{"formula": "Bi3Te2Se", "sg": "P-3m1", "xc": "HSE06", "calculated highest occupied to lowest unoccupied eigenvalue gap [eV]": 0.000}
{"formula": "NaPS3", "sg": "P2_1/m", "case": "chlorine dopant on a sulfur site (Cl_S) (site 1 of 5), 1-in-24 replacement", "xc": "WC", "calculated highest occupied to lowest unoccupied eigenvalue gap [eV]": 0.505}
{"formula": "SnGe10Si", "sg": "P3m1", "case": "neutral vacant silicon site (Va_Si), 48-atom supercell", "xc": "r2SCAN+rVV10", "calculated highest occupied to lowest unoccupied eigenvalue gap [eV]": 0.000}
{"formula": "Sn3Ge4", "sg": "Cm", "xc": "LDA", "calculated highest occupied to lowest unoccupied eigenvalue gap [eV]": 0.000}
{"formula": "Co2Ca3O6", "sg": "R-3c", "experiment": "ordered moment = 5.1 μB (rhombohedral, single crystal, for Co, single-crystal magnetization)", "xc": "HSE06", "calculated highest occupied to lowest unoccupied eigenvalue gap [eV]": 2.199, "largest local magnetic moment (spin contribution) [μ_B]": 3.090}
{"formula": "RuLaBa2O6", "sg": "P-1", "experiment": "ordered moment = 1.96 μB (powder, for Ru, neutron diffraction)", "xc": "HSE06", "remark": "not the ground state", "calculated highest occupied to lowest unoccupied eigenvalue gap [eV]": 2.215, "largest local magnetic moment (spin contribution) [μ_B]": 2.193}
{"formula": "ordered PbSn2S1.5Se1.5", "sg": "P2/m", "case": "antimony dopant on a tin site (Sb_Sn) (site 1 of 2), 1-in-8 replacement", "xc": "HSE06", "calculated highest occupied to lowest unoccupied eigenvalue gap [eV]": 0.000}
{"formula": "CeCsS2", "sg": "R-3m", "xc": "HSE06", "calculated highest occupied to lowest unoccupied eigenvalue gap [eV]": 2.378, "largest local magnetic moment (spin contribution) [μ_B]": 0.982}
{"formula": "MoMgO4", "sg": "Cmcm", "case": "nitrogen dopant on an oxygen site (N_O) (3-fold site), 1-in-24 replacement", "xc": "PBEsol", "calculated highest occupied to lowest unoccupied eigenvalue gap [eV]": 0.717}
{"formula": "In3B2As4Sb", "sg": "P1", "xc": "r2SCAN", "calculated highest occupied to lowest unoccupied eigenvalue gap [eV]": 0.181}
{"formula": "Al2B5N7", "sg": "Cm", "case": "neutral vacant boron site (Va_B) (site 1 of 3), 42-atom supercell", "xc": "HSE06", "calculated highest occupied to lowest unoccupied eigenvalue gap [eV]": 1.757, "net spin magnetic moment per cell [μ_B]": 1, "largest local magnetic moment (spin contribution) [μ_B]": 0.544}
{"formula": "Zn2GeO4", "sg": "I4_1/amd", "case": "bismuth dopant on a germanium site (Bi_Ge), 1-in-4 replacement", "xc": "HSE06", "calculated highest occupied to lowest unoccupied eigenvalue gap [eV]": 0.000}
{"formula": "Al3Ga4P3As4", "sg": "R3m", "case": "germanium dopant on a gallium site (Ge_Ga) (site 1 of 4), 25% Ge doping", "xc": "r2SCAN", "calculated highest occupied to lowest unoccupied eigenvalue gap [eV]": 0.000}
{"formula": "TaVO4", "sg": "P2/c", "case": "neutral oxygen interstitial (O_i), 24-atom supercell", "xc": "HSE06", "calculated highest occupied to lowest unoccupied eigenvalue gap [eV]": 1.650, "net spin magnetic moment per cell [μ_B]": 6, "largest local magnetic moment (spin contribution) [μ_B]": 1.638}
{"formula": "Ga2V3C", "sg": "P4_132", "case": "aluminum dopant on a gallium site (Al_Ga), 1-in-8 replacement", "xc": "HSE06", "calculated highest occupied to lowest unoccupied eigenvalue gap [eV]": 0.000}
{"formula": "SnHgAg2S2Te2", "sg": "C2", "case": "selenium dopant on a sulfur site (Se_S), 1-in-8 replacement", "xc": "optB88-vdW", "calculated highest occupied to lowest unoccupied eigenvalue gap [eV]": 0.048}
{"formula": "wurtzite ZnO", "sg": "P6_3mc", "case": "gold dopant on a zinc site (Au_Zn), 1-in-18 replacement", "xc": "DD-r2SCANH", "calculated highest occupied to lowest unoccupied eigenvalue gap [eV]": 1.861, "net spin magnetic moment per cell [μ_B]": 1, "largest local magnetic moment (spin contribution) [μ_B]": 0.367}
{"formula": "Mg2SiO4", "sg": "Cmc2_1", "case": "ruthenium dopant on a silicon site (Ru_Si), 1-in-6 replacement", "xc": "PBEsol", "calculated highest occupied to lowest unoccupied eigenvalue gap [eV]": 0.765}
{"formula": "stannite-type SnHgCu2Te4", "case": "cadmium dopant on a tin site (Cd_Sn), 1-in-4 replacement", "xc": "WC", "calculated highest occupied to lowest unoccupied eigenvalue gap [eV]": 0.000}
{"formula": "PbKP", "sg": "P6_3mc", "case": "neutral potassium-on-lead antisite defect (K_Pb), 24-atom supercell", "xc": "vdW-DF2", "calculated highest occupied to lowest unoccupied eigenvalue gap [eV]": 0.000}
{"formula": "Cr2MgTe4", "sg": "Fd-3m", "case": "neutral copper interstitial (Cu_i), 28-atom supercell", "xc": "r2SCAN", "calculated highest occupied to lowest unoccupied eigenvalue gap [eV]": 0.000}
{"formula": "Rb2PoBr6", "sg": "I4/m", "case": "neutral Po vacancy, 36-atom cell", "xc": "CAM-B3LYP", "calculated highest occupied to lowest unoccupied eigenvalue gap [eV]": 2.394, "net spin magnetic moment per cell [μ_B]": 4, "largest local magnetic moment (spin contribution) [μ_B]": 0.609}
{"formula": "PtS", "sg": "P4_2/m", "case": "tantalum dopant on a platinum site (Ta_Pt) (site 1 of 3), 1-in-16 replacement", "xc": "LDA", "calculated highest occupied to lowest unoccupied eigenvalue gap [eV]": 0.000}
{"formula": "NaBC", "sg": "P63/mmc", "case": "Sr substituting for Na, 12.5% Sr", "xc": "SOGGA11-X", "calculated highest occupied to lowest unoccupied eigenvalue gap [eV]": 0.000}